DFT results

* trigonal Ti2TaC3 (P-3m1): PBEsol lowest optical phonon frequency at Γ (imaginary shown as negative) 142.9 1/cm
* CuBS2 (I-42d), +3% biaxial strain in the (110) plane, other dimensions held: PBEsol theoretical lowest direct band-gap energy E_dir 1.746 eV [experiment: CuBS2 (I-42d): optical gap = 3.61 eV (at an unstated temperature, by diffuse reflectance, on a powder)]